First-principles data

BaPd2Sb2 in P4/nmm, no. 129 by r2SCAN meta-GGA -> highest vibration at Γ, without the longitudinal shift 154 cm⁻¹, lowest optical vibration -23 cm⁻¹
calcium metavanadate in C2/m, no. 12 by r2SCAN meta-GGA -> highest vibration at Γ, without the longitudinal shift 1001 cm⁻¹, strongest Raman line between 120 and 400 cm⁻¹ 162 cm⁻¹, scattering efficiency of the strongest Raman line between 120 and 400 cm⁻¹ 535.2 10⁻⁹ per cm and steradian, share of the strongest Raman line between 120 and 400 cm⁻¹ in the spectrum's area 23 %, scattering efficiency of all the Raman lines between 120 and 400 cm⁻¹, longitudinal ones aside 1259.4 10⁻⁹ per cm and steradian; vs experiment: highest zone-centre phonon 958 cm⁻¹ (powder, Raman spectroscopy)
aluminum arsenite in R-3, no. 148 by r2SCAN meta-GGA -> highest vibration at Γ, without the longitudinal shift 808 cm⁻¹, strongest Raman line between 120 and 400 cm⁻¹ 260 cm⁻¹, scattering efficiency of the strongest Raman line between 120 and 400 cm⁻¹ 99.5 10⁻⁹ per cm and steradian, share of the strongest Raman line between 120 and 400 cm⁻¹ in the spectrum's area 23 %, scattering efficiency of all the Raman lines between 120 and 400 cm⁻¹, longitudinal ones aside 192.6 10⁻⁹ per cm and steradian
tetragonal hafnium oxide by r2SCAN meta-GGA -> highest vibration at Γ, without the longitudinal shift 676 cm⁻¹, strongest Raman line between 120 and 400 cm⁻¹ 313 cm⁻¹, scattering efficiency of the strongest Raman line between 120 and 400 cm⁻¹ 222.1 10⁻⁹ per cm and steradian, share of the strongest Raman line between 120 and 400 cm⁻¹ in the spectrum's area 55 %, scattering efficiency of all the Raman lines between 120 and 400 cm⁻¹, longitudinal ones aside 259.6 10⁻⁹ per cm and steradian; vs experiment: HfO2 (monoclinic, P21/c): highest zone-centre phonon 774 cm⁻¹ (highest Raman-active mode, Raman spectroscopy)
Bi17As2 in C2/m, no. 12 by r2SCAN+rVV10 -> highest vibration at Γ, without the longitudinal shift 152 cm⁻¹
Cu3Mg2TaO6 in P63/mcm, no. 193 by r2SCAN+U -> highest vibration at Γ, without the longitudinal shift 801 cm⁻¹, share of the strongest infrared line in the strength of all 34 %, strength of the strongest infrared line 2783 km/mol per formula unit, strength per volume of all the infrared lines 57.77 km/mol per Å³, frequency of the strongest infrared line 625 cm⁻¹
ScRu2Ge2 in P4/nmm, no. 129 by r2SCAN meta-GGA -> highest vibration at Γ, without the longitudinal shift 315 cm⁻¹, lowest optical vibration -77 cm⁻¹
Rb2MoO4 in Fd-3m by r2SCAN meta-GGA -> highest vibration at Γ, without the longitudinal shift 903 cm⁻¹, strongest Raman line between 120 and 400 cm⁻¹ 310 cm⁻¹, scattering efficiency of the strongest Raman line between 120 and 400 cm⁻¹ 122.3 10⁻⁹ per cm and steradian, share of the strongest Raman line between 120 and 400 cm⁻¹ in the spectrum's area 44 %, scattering efficiency of all the Raman lines between 120 and 400 cm⁻¹, longitudinal ones aside 132.6 10⁻⁹ per cm and steradian
NaMgPd3Hg4 in P6/mmm, no. 191 by r2SCAN meta-GGA -> highest vibration at Γ, without the longitudinal shift 228 cm⁻¹, lowest optical vibration 39 cm⁻¹, frequency of Na in step with its own copies 85 cm⁻¹
copper(II) chloride in Pnma, no. 62 by r2SCAN+rVV10 -> highest vibration at Γ, without the longitudinal shift 313 cm⁻¹, frequency of the strongest infrared line 276 cm⁻¹, share of the strongest infrared line in the strength of all 67 %, strength of the strongest infrared line 195 km/mol per formula unit, strength per volume of all the infrared lines 4.64 km/mol per Å³
perrhenyl fluoride in P2/c, no. 13 by r2SCAN+rVV10 -> highest vibration at Γ, without the longitudinal shift 1060 cm⁻¹, scattering efficiency of the strongest Raman line between 120 and 400 cm⁻¹ 87.6 10⁻⁹ per cm and steradian, share of the strongest Raman line between 120 and 400 cm⁻¹ in the spectrum's area 7 %, scattering efficiency of all the Raman lines between 120 and 400 cm⁻¹, longitudinal ones aside 349.6 10⁻⁹ per cm and steradian
BaAg8 in Cmmm, no. 65 by r2SCAN meta-GGA -> highest vibration at Γ, without the longitudinal shift 162 cm⁻¹, lowest optical vibration 34 cm⁻¹, frequency of Ba in step with its own copies 59 cm⁻¹
CaZn2In2 in I4/mmm by r2SCAN meta-GGA -> highest vibration at Γ, without the longitudinal shift 232 cm⁻¹, lowest optical vibration 80 cm⁻¹, frequency of Ca in step with its own copies 120 cm⁻¹
W2Si3O12 in P1 by r2SCAN meta-GGA -> highest vibration at Γ, without the longitudinal shift 1263 cm⁻¹, share of the strongest infrared line between 770 and 1250 cm⁻¹ in the strength of all 7 %, strength of the strongest infrared line between 770 and 1250 cm⁻¹ 1857 km/mol per formula unit, strength per volume of all the infrared lines between 770 and 1250 cm⁻¹ 43.07 km/mol per Å³
Th2NpO6 in P-3m1, no. 164 by r2SCAN+U -> highest vibration at Γ, without the longitudinal shift 560 cm⁻¹, share of the strongest infrared line in the strength of all 63 %, strength of the strongest infrared line 5677 km/mol per formula unit, strength per volume of all the infrared lines 70.40 km/mol per Å³, frequency of the strongest infrared line 282 cm⁻¹
KOsO3 in R-3, no. 148 by r2SCAN+rVV10 -> highest vibration at Γ, without the longitudinal shift 660 cm⁻¹, frequency of the strongest infrared line 489 cm⁻¹, share of the strongest infrared line in the strength of all 66 %, strength of the strongest infrared line 3034 km/mol per formula unit, strength per volume of all the infrared lines 63.09 km/mol per Å³
sodium niobate in R3c, no. 161 by r2SCAN meta-GGA -> highest vibration at Γ, without the longitudinal shift 916 cm⁻¹, scattering efficiency of the strongest Raman line between 120 and 400 cm⁻¹ 1450.8 10⁻⁹ per cm and steradian, share of the strongest Raman line between 120 and 400 cm⁻¹ in the spectrum's area 18 %, scattering efficiency of all the Raman lines between 120 and 400 cm⁻¹, longitudinal ones aside 4698.0 10⁻⁹ per cm and steradian
Ba5Nb4O15 in P-3m1, no. 164 by r2SCAN meta-GGA -> highest vibration at Γ, without the longitudinal shift 849 cm⁻¹, strongest Raman line between 120 and 400 cm⁻¹ 303 cm⁻¹, scattering efficiency of the strongest Raman line between 120 and 400 cm⁻¹ 245.1 10⁻⁹ per cm and steradian, share of the strongest Raman line between 120 and 400 cm⁻¹ in the spectrum's area 17 %, scattering efficiency of all the Raman lines between 120 and 400 cm⁻¹, longitudinal ones aside 384.4 10⁻⁹ per cm and steradian
2H delafossite copper gallium oxide by r2SCAN+U -> highest vibration at Γ, without the longitudinal shift 765 cm⁻¹, share of the strongest infrared line in the strength of all 65 %, strength of the strongest infrared line 1365 km/mol per formula unit, strength per volume of all the infrared lines 47.77 km/mol per Å³, frequency of the strongest infrared line 385 cm⁻¹; vs experiment: CuGaO2 (rhombohedral delafossite, R-3m): highest zone-centre phonon 729 cm⁻¹ (Raman spectroscopy)
InAl2BiSb2 in I-4m2, no. 119 by r2SCAN+rVV10 -> highest vibration at Γ, without the longitudinal shift 322 cm⁻¹, frequency of the strongest infrared line 298 cm⁻¹, share of the strongest infrared line in the strength of all 46 %, strength of the strongest infrared line 497 km/mol per formula unit, strength per volume of all the infrared lines 5.71 km/mol per Å³
orthorhombic lithium superoxide by r2SCAN meta-GGA -> highest vibration at Γ, without the longitudinal shift 1247 cm⁻¹, share of the strongest infrared line in the strength of all 39 %, strength of the strongest infrared line 256 km/mol per formula unit, strength per volume of all the infrared lines 24.40 km/mol per Å³, frequency of the strongest infrared line 362 cm⁻¹
Ba2Y9P8 in P-3m1, no. 164 by r2SCAN+rVV10 -> highest vibration at Γ, without the longitudinal shift 323 cm⁻¹, lowest optical vibration 18 cm⁻¹, frequency of Ba in step with its own copies 41 cm⁻¹
LiUN2 in I41/amd by r2SCAN meta-GGA -> highest vibration at Γ, without the longitudinal shift 512 cm⁻¹, share of the strongest infrared line in the strength of all 58 %, strength of the strongest infrared line 4785 km/mol per formula unit, strength per volume of all the infrared lines 153.64 km/mol per Å³, frequency of the strongest infrared line 455 cm⁻¹
Sc3TiN4 in Cmmm, no. 65 by r2SCAN meta-GGA -> highest vibration at Γ, without the longitudinal shift 674 cm⁻¹